DFT results

[r2SCAN meta-GGA] Nb5Si3 (pentaniobium trisilicide) in I4/mcm, #140: volume = 16.1 A^3/atom; vs lab value: volume 16.03 Å³/atom (diffraction)
[DFT (PBE)] HfGa4 in Cmcm, #63: volume = 17.5 A^3/atom
[r2SCAN meta-GGA] CeFeSi in I41md, #109: volume = 20.1 A^3/atom
[r²SCAN+U] MnNbBr6 in P-31m, #162: volume = 32.1 A^3/atom